Calculations on the tin zinc selenide SnZnSe<sub>2</sub> (P3m1) with revPBE yield a computed band gap of 0.44 eV.
Calculations on B1 AlN with LDA yield a mean electronic relative permittivity of 5.048. Experimentally, AlN (P63mc) has an electronic permittivity of 4.6.
With RPBE, we obtain for Fe2BSb (P21) a volume of 14.6 Å³/atom.
With MACE-MPA-0 (machine-learned potential), we obtain for Sr2PbZrO6 (Fm-3m) a lowest optical phonon at the zone centre (negative if imaginary) of -189.9 cm⁻¹.
With PET-OMAD-S (machine-learned potential), we obtain for BiGeHgSb (R3m) a volume of 33.2 Å³/atom.
Calculations on CoO<sub>4</sub>Sb (I-4m2) (+1.6% biaxial strain parallel to (100)) with GGA-PBE yield a lattice constant c of 9.489 Å, a density of 5.525 g/cm³, a mean distance to the nearest neighbour of 1.948 Å, a shortest distance from Co to its first shell of neighbours of 1.905 Å, a longest distance from Co to its first shell of neighbours of 2.023 Å and a strain normal to the (100) plane of -0.697 %.
Calculations on the gallium yttrium nitride Ga<sub>5</sub>YN<sub>6</sub> (Cm) with GFN1-xTB (tight binding) (remark: without LO-TO splitting) yield a highest zone-center phonon frequency of 593 cm-1.
Calculations on the Re-Ru compound ReRu (P3m1) with PET-OMat-S (machine-learned potential) yield a volume of 14.4 Å³/atom.
With GGA-PBE, we obtain for C<sub>2</sub>Ge<sub>5</sub>Sn<sub>3</sub> (Imm2) ((001)-plane biaxial strain: +3%, cell clamped out of plane) (remark: doubtful: the k-mesh, or the interpolation on it, may be too coarse) a density of states within about 0.2 eV of the Fermi level of 0.196 states/eV per atom.
With MACE-MPA-0 (machine-learned potential), we obtain for the platinum palladium silicide PtPd<sub>3</sub>Si<sub>4</sub> (Amm2) a formation energy of -0.53 eV/atom.
With GFN1-xTB (tight binding), we obtain for C<sub>3</sub>N<sub>4</sub>Ti<sub>7</sub> (I4mm) (+3% biaxial strain parallel to (001)) a volume of 9.8 Å³/atom.
With GGA-PBE, we obtain for the lead telluride PbTe (P6<sub>3</sub>/mmc) (remark: doubtful: the gap is so narrow that the bands may be crossed or inverted) a computed band gap of 0.09 eV. Experiment gives PbTe (phase not stated) a band gap of 0.32 eV (290 K, direct, at L point).
With GGA-PBEsol, we obtain for L11 CuPt (R-3m) (remark: doubtful: it includes the strain energy of another functional's geometry) an energy relative to the Cmmm structure of -79.16 meV/atom.
With PET-OMat-S (machine-learned potential), we obtain for the lithium mercury tin antimonide LiHgSnSb<sub>2</sub> (P-4m2) (remark: without LO-TO splitting) a highest zone-center phonon frequency of 210 cm-1.
With SevenNet-0 (machine-learned potential), we obtain for orthorhombic NiGe (Pnma) (-1% biaxial strain in the (001) plane) a volume of 13.6 Å³/atom. In experiments on unstrained NiGe (Pnma), the volume is 13.40 Å³/atom (diffraction).
Calculations on rock-salt ZrN (Fm-3m) with GGA-PBEsol yield a density of states within about 0.2 eV of the Fermi level of 0.323 states/eV per atom and a mean Fermi velocity of 10.50 10⁵ m/s.
With r²SCAN, we obtain for OPb<sub>6</sub>S<sub>5</sub> (C2/m) a computed smallest direct gap of 0.648 eV.
Calculations on the hafnium titanium vanadium nitride HfTiVN<sub>3</sub> (I4mm) (-1% biaxial strain parallel to (001)) with GGA-PBEsol yield a strain normal to the (001) plane of 0.490 %.
With r²SCAN, we obtain for SSn<sub>2</sub>Te (P4/mmm) a volume of 28.8 Å³/atom.
With GGA-PBE, we obtain for Al2PAs (P-4m2) a static dielectric constant of 11.0.
With B3LYP, we obtain for Cs3ScCl6 (Fm-3m) (on the lattice of Rb3ScCl6) a computed smallest direct gap of 6.123 eV.
Calculations on Sr6GaP5 (P63/mcm) with PET-OMAD-S (machine-learned potential) yield a formation energy of -1.03 eV/atom.
Calculations on the ruthenium silicide RuSi<sub>2</sub> (P6/mmm) with GGA-PBE yield a formation energy of 0.25 eV/atom. Experiment gives RuSi2 (phase not stated) a formation enthalpy of -16 kcal/mol (298 K).
With r²SCAN, we obtain for LuYO3 (P3m1) a hole mass (harmonic mean over directions) of 0.882 m_e.
With GGA-PBEsol, we obtain for the manganese nickel cadmium silicide Mn<sub>2</sub>Ni<sub>4</sub>CdSi (R-3m) a density of 8.342 g/cm³, a mean distance to the nearest neighbour of 2.383 Å, a lattice constant a of 4.062 Å, a lattice constant c of 20.28 Å and a mean distance from the Cd site to its 14 nearest neighbours of 2.728 Å.
With r²SCAN, we obtain for the potassium zinc arsenide K<sub>4</sub>ZnAs<sub>2</sub> (C222<sub>1</sub>) a computed band gap of 1.31 eV.
With GW (G0W0@PBE), we obtain for B1 ClRb a computed band gap of 7.95 eV. Experiment gives ClRb (Fm-3m) a band gap of 8.2 eV (NaCl type).
Calculations on the scandium indium aluminum nitride Sc<sub>2</sub>In<sub>2</sub>AlN<sub>5</sub> (C2/m) with MACE-MPA-0+D3(BJ) (machine-learned potential) yield a formation energy of -1.00 eV/atom.
Calculations on CoTiNiAl (Pmmm) with PET-OMat-S (machine-learned potential) yield a bulk modulus of 155 GPa.
Calculations on InGaNSb (Pmm2) with GGA-PBE yield a density of states within about 0.2 eV of the Fermi level of 0.307 states/eV per atom and a mean Fermi velocity of 7.103 10⁵ m/s.
With GGA-PBEsol, we obtain for the Pt-Cu-Al compound PtCu<sub>2</sub>Al<sub>3</sub> (P4/mmm) (strained +1.12% in shear between [001] and [100]) a density of states within about 0.2 eV of the Fermi level of 0.264 states/eV per atom, an energy relative to the unstrained cell of 0.469 meV/atom and a shear stress of 1.026 GPa.
Calculations on Ta (Im-3m) with GGA-PBE yield a density of 16.46 g/cm³, a mean distance to the nearest neighbour of 2.873 Å, a lattice constant a of 3.318 Å and a mean distance from the Ta site to its 8 nearest neighbours of 2.873 Å. Experimentally, Ta (Im-3m) has a density of 16.6 g/cm³ (cubic) and a = 3.306 Å (cubic, powder).